DFT results

## Bi₃AsS₃ (space group #11)
HSE06 results
volume: 28.3 Å³ per atom

## scheelite NbCeO₄
SevenNet-l3i5 (machine-learned potential) results
volume: 14.0 Å³ per atom
expt.: NbCeO4 (C2/c): volume = 13.52 Å³/atom (diffraction)

## Ti₄C₃Sb (space group #12)
PBEsol results
volume: 12.3 Å³ per atom

## FeMoTi₆ (space group #69)
r²SCAN results
volume: 15.8 Å³ per atom

## InCu₃Au (space group #74)
r²SCAN results
volume: 14.6 Å³ per atom

## Pd₅NiCo₆Fe₃ (space group #8)
PBEsol results
volume: 12.2 Å³ per atom

## Ni₄TiZrSi₁₂ (space group #12)
r²SCAN results
volume: 14.4 Å³ per atom

## Ti6Co7 (space group R-3m)
r²SCAN results
remark: doubtful
volume: 13.1 Å³ per atom

## Zn₄HgSTe₄ (space group #160)
Stillinger-Weber (force field) results
volume: 27.3 Å³ per atom

## Rh₂W (space group #69)
r²SCAN results
volume: 14.4 Å³ per atom

## GaAl₃In₂P₆ (space group #8)
PBEsol results
volume: 22.2 Å³ per atom

## SnSiBi₂Te₆ (space group #157)
vdW-DF-C09 results
volume: 33.9 Å³ per atom